{"compound": "Hf2ZrS3Se3", "space_group": "P3m1, trigonal", "system": "under biaxial strain of +0.75% in the (0001) plane", "method": "r2SCAN+D3(BJ)", "computed band gap E_g [eV]": 0.62}
{"compound": "Ti3CN2", "space_group": "C2/c", "method": "TPSS", "computed band gap E_g [eV]": 0.00}
{"compound": "yttrium orthoaluminate", "space_group": "I4/mcm, tetragonal", "method": "vdW-DF-cx", "computed band gap E_g [eV]": 3.61}
{"compound": "indium trihydride", "space_group": "Pm-3m, cubic", "method": "revPBE", "computed band gap E_g [eV]": 0.00}
{"compound": "ordered SrBr1.5I0.5", "space_group": "P-6m2, hexagonal", "system": "under biaxial strain of +1.5% in the (10-10) plane", "method": "HSE06@PBE", "computed band gap E_g [eV]": 4.03}
{"compound": "BiNbS2Se2", "space_group": "P3m1, trigonal", "method": "PBE+D3(BJ)", "computed band gap E_g [eV]": 0.00}
{"compound": "HgZrH6", "space_group": "R-3m, rhombohedral", "method": "DFT (PBE)", "computed band gap E_g [eV]": 0.00}
{"compound": "ordered PbS0.25Se0.625Te0.125", "space_group": "Pm, monoclinic", "method": "rev-vdW-DF2", "computed band gap E_g [eV]": 0.24}
{"compound": "BaCuGaP2", "space_group": "I-4m2", "system": "-0.5% uniaxial strain along [100]", "method": "DFT (PBEsol)", "computed band gap E_g [eV]": 0.00}
{"compound": "In4AsN3", "space_group": "P-43m", "system": "+1.5% uniaxial strain along [001]", "method": "HSE06 hybrid DFT", "computed band gap E_g [eV]": 0.00}
{"compound": "SrPbTi2O6", "space_group": "Fm-3m", "system": "-1% biaxial strain in the (001) plane", "method": "DFT (PBEsol)", "computed band gap E_g [eV]": 1.85, "measured": "Pb0.5Sr0.5TiO3 (alloy): optical gap 3.55 eV (film)"}
{"compound": "ordered Ge2.5Si0.5N4", "space_group": "I-4, tetragonal", "method": "HSE06@PBE", "computed band gap E_g [eV]": 3.71}
{"compound": "manganese orthotellurate", "space_group": "R3, rhombohedral", "method": "DFT (PBEsol)", "computed band gap E_g [eV]": 0.00, "measured": "Mn3TeO6 (R-3): optical gap 2.6 eV (from a plot for an indirect gap, at room temperature, by diffuse reflectance, on a powder)"}
{"compound": "PbGeBi2", "space_group": "P3m1, trigonal", "method": "HSE06 hybrid DFT", "computed band gap E_g [eV]": 0.00}
{"compound": "GeSi11", "space_group": "P3m1", "system": "on the lattice of PbSi11", "method": "HSE06 hybrid DFT", "computed band gap E_g [eV]": 1.16}
{"compound": "tungsten trioxide", "space_group": "Pm-3m, cubic", "system": "-1.5% uniaxial deformation along [111]", "method": "GW (G0W0@PBE)", "computed band gap E_g [eV]": 0.88, "measured": "WO3 (P21/c): band gap 2.7 eV (n-type)"}
{"compound": "Mn3CoNi4", "space_group": "Cmmm, orthorhombic", "system": "under biaxial strain of -0.8% in the (001) plane", "method": "DFT (PBE)", "computed band gap E_g [eV]": 0.00}
{"compound": "Zr2CN", "space_group": "R-3m, rhombohedral", "system": "lattice parameters set to Ti2CN values", "method": "DFT (PBEsol)", "computed band gap E_g [eV]": 0.00}
{"compound": "BaPbSn2O6", "space_group": "Amm2, orthorhombic", "system": "under biaxial strain of +0.8% in the (001) plane", "method": "DFT (PBE)", "remark": "doubtful", "computed band gap E_g [eV]": 0.56}
{"compound": "TiTaWCo9", "space_group": "P4mm", "method": "DFT (PBE)", "computed band gap E_g [eV]": 0.00}
{"compound": "ordered W0.5Mo0.5S0.5Te1.5", "space_group": "P3m1, trigonal", "system": "under biaxial strain of +1.2% in the (0001) plane", "method": "GW (G0W0@PBE)", "remark": "doubtful: the step to a band edge, which was taken from another method's bands, may not hold here", "computed band gap E_g [eV]": 0.54}
{"compound": "ordered SnS0.5Te0.25Se0.25", "space_group": "Pm, monoclinic", "system": "under biaxial strain of -1.2% in the (001) plane", "method": "optB88-vdW", "computed band gap E_g [eV]": 0.45}
{"compound": "InGaO3", "space_group": "R32, rhombohedral", "system": "applied [0001]–[1-100] shear of +1.5%", "method": "HSE06@PBE", "remark": "doubtful: the step to a band edge, which was taken from another method's bands, may not hold here", "computed band gap E_g [eV]": 2.93, "measured": "unstrained InGaO3 (β-Ga2O3 type, C2/m): band gap 3.3 eV (approximate)"}
{"compound": "Sr2HfSnO6", "space_group": "C2/m, monoclinic", "system": "under an applied pressure of 1.5 GPa", "method": "DFT (PBE)", "computed band gap E_g [eV]": 3.93}
{"compound": "CdSnO2", "space_group": "P4/nmm, tetragonal", "method": "WC", "computed band gap E_g [eV]": 0.96}
{"compound": "Ga4B3P7", "space_group": "Cm, monoclinic", "method": "HSE06 hybrid DFT", "computed band gap E_g [eV]": 1.38}
{"compound": "YNbSe4", "space_group": "P-6m2, hexagonal", "method": "optB88-vdW", "computed band gap E_g [eV]": 0.00}
{"compound": "Sn6S3SeTe2", "space_group": "C2/m, monoclinic", "method": "HSE06 hybrid DFT", "computed band gap E_g [eV]": 0.00}
{"compound": "BiSbSe2Te", "system": "sheet, uniaxial ε = +1% along the shortest lattice translation", "method": "HSE06 hybrid DFT", "computed band gap E_g [eV]": 1.28}
{"compound": "MoW3S8", "space_group": "Imm2", "system": "-3% biaxial strain in the (010) plane, other dimensions held", "method": "GFN1-xTB (tight binding)", "computed band gap E_g [eV]": 1.58, "measured": "Mo0.25W0.75S2 (alloy, P63/mmc): optical gap 1.9 eV (1 layer, reflectance contrast at room temperature)"}
{"compound": "rock-salt lithium bromide", "method": "GW (G0W0@LDA)", "computed band gap E_g [eV]": 7.28, "measured": "optical gap 7.2 eV (lowest absorption peak)"}
{"compound": "Ba2SnTiO6", "space_group": "Fm-3m, cubic", "system": "under biaxial strain of +2% in the (001) plane", "method": "r2SCAN meta-GGA", "computed band gap E_g [eV]": 2.90}